Calculated properties

HfTiMoNi [F-43m], neutral Hf vacancy, 32-atom cell, from the pure elements | DFT (r2SCAN) | formation energy 3.91 eV
Zr2BiNaO6 [R3] | DD-RSH-CAM | theoretical maximum gap around the Fermi energy 5.396 eV | theoretical E_LUMO − E_HOMO 5.396 eV
Nb4CuSi [P4/mcc] | r2SCAN+rVV10 | density of states N(E) averaged over approximately EF ± 0.4 eV 0.814 states/eV per atom
Sn2In3Mg [Cmmm] | DFT (r2SCAN) | theoretical band gap 0.00 eV
Y3IrAl3SnGe [P3], neutral Ir-on-Al antisite, 27-atom cell | DFT (r2SCAN) | density of states N(E) averaged over approximately EF ± 0.4 eV 0.313 states/eV per atom
ZnTi6Te2 (10-10) surface [P-62m], 18.3-Å-thick slab | DFT (PBEsol) | theoretical band gap 0.00 eV
AlGaCo4Ti2 [P4/mmm], point defect Sn_Al, 1-in-4 replacement | DFT (PBEsol) | density of states N(E) averaged over approximately EF ± 0.4 eV 0.562 states/eV per atom | spin polarization near EF 37.36 % | total spin magnetic moment of the cell 8.904 Bohr magnetons | maximum spin magnetic moment on a single atom 0.734 Bohr magnetons
SnSr2S3 [C2/c] | DFT (PBEsol) | E_form -1.62 eV per atom
Nb8RuAl3C4 [Imm2], neutral C vacancy (site 2 of 2), 32-atom cell, from the pure elements | DFT (PBEsol) | formation energy 2.71 eV
MnFeNi2 [R3m], (11-20) surface, 7.3 Å film | MEAM (force field) | γ_surf 1.94 J m⁻²
Al6Rh5Ru [Immm], point defect Sn_Al (next to 6 Rh and 2 Ru), 1-in-12 replacement | optB88-vdW (remark: doubtful) | density of states N(E) averaged over approximately EF ± 0.4 eV 0.294 states/eV per atom
Mg2Ni3In3 [P63/mcm] | mBEEF | density of states N(E) averaged over approximately EF ± 0.4 eV 0.367 states/eV per atom
Ni2SmB2C (100) surface [I4/mmm], 5.4-Å-thick slab | DFT (PBEsol) | theoretical band gap 0.00 eV
Ag2PO4 [Fddd], point defect As_P, 1-in-6 replacement | DFT (PBEsol) | density of states N(E) averaged over approximately EF ± 0.4 eV 0.385 states/eV per atom
Sn2Ru [I4/mcm], point defect Mn_Ru, 1-in-8 replacement | r2SCAN+rVV10 | substitution energy -0.17 eV
MgZnSi2O6 [C2/c], (001) surface, 7.4 Å film | hybrid DFT (HSE06) | γ_surf 1.43 J m⁻²
Au10Pd2Ca [P-1], point defect Pd_i⁰, supercell of 26 atoms | DFT (PBEsol) | density of states N(E) averaged over approximately EF ± 0.4 eV 0.351 states/eV per atom
Ni2Zr2Sc [P4/mbm] | hybrid DFT (HSE06) | theoretical band gap 0.00 eV
Rh8W [I4/mmm] | DFT (PBEsol) | density of states N(E) averaged over approximately EF ± 0.4 eV 1.012 states/eV per atom
Sc2Se3, 2D sheet | DFT (PBEsol) | valence band maximum below the vacuum level 6.22 eV
SnAgNi2, (100)-oriented film, t_film ≈ 9 Å, surface ∥ parent {0001}_hex, Bi replacing the outermost Sn | DFT (PBEsol) | average nearest-neighbor distance 2.571 Å | out-of-plane distance between the outermost atoms 7.575 Å | substituent–host NN distance in the slab 2.759 Å
Au5Co, (101)-oriented film, parent-cubic {331} orientation, thickness of about 11 Å, with replacement of the outermost gold by silver | DFT (r2SCAN) | density of states N(E) averaged over approximately EF ± 0.2 eV 0.433 states/eV per atom | spin polarization near EF -25.69 % | maximum spin magnetic moment on a single atom 2.172 Bohr magnetons
TiSi2NbC4 [P3m1], point defect O_i⁰, supercell of 32 atoms | MS0 | density of states N(E) averaged over approximately EF ± 0.4 eV 0.165 states/eV per atom
TiWTa4C6 [P3m1], point defect Hf_Ta (site 2 of 4), 1-in-16 replacement | r2SCAN+SOC | density of states N(E) averaged over approximately EF ± 0.4 eV 0.300 states/eV per atom
W8Ti (110) surface [I4/mmm], 13.4-Å-thick slab | r2SCAN+rVV10 (remark: doubtful: it includes the strain energy of another functional's geometry) | γ_surf 3.79 J m⁻²
IrW, (110)-oriented film, around 8 angstroms thick, outermost iridium swapped out for rhodium | DFT (PBEsol) | average nearest-neighbor distance 2.587 Å | out-of-plane distance between the outermost atoms 6.804 Å | substituent–host NN distance in the slab 2.602 Å
SiBiTe3, neutral Si-on-Bi antisite in a sheet, 30-atom cell | HSE06+SOC | theoretical maximum gap around the Fermi energy 0.334 eV | maximum spin magnetic moment on a single atom 0.138 Bohr magnetons | maximum on-site orbital magnetic moment (absolute value) 0.002 Bohr magnetons
kapellasite (H6Cu3ZnO6Cl2), point defect V_H⁰, 36-atom simulation cell, with respect to the elemental phases | hybrid DFT (HSE06) (remark: doubtful: it includes the strain energy of another functional's geometry) | formation energy 3.16 eV
SnNb2 [I4/mmm] | MACE-MPA-0 (machine-learned potential) | VRH shear modulus G 73.29 GPa | Young's modulus (Voigt–Reuss–Hill average) 191.3 GPa | stiffness matrix element C11 229.1 GPa | stiffness matrix element C12 144.5 GPa | stiffness matrix element C13 110.6 GPa | stiffness matrix element C33 282.5 GPa
Au3Ag2In4 [P3m1], neutral In-on-Ag antisite (10-fold site), 36-atom cell, from the pure elements | DFT (PBEsol) | formation energy -0.69 eV
wolframite WNiO4 | r2SCAN+rVV10 (remark: not the ground state) | maximum spin magnetic moment on a single atom 1.679 Bohr magnetons [experiment: ordered moment 2.25 μB (for Ni, by neutron diffraction, on a single crystal)]
CdMg3O4 [Cmmm], point defect Ga_Cd, 1-in-4 replacement | DFT (LDA) | substitution energy -0.07 eV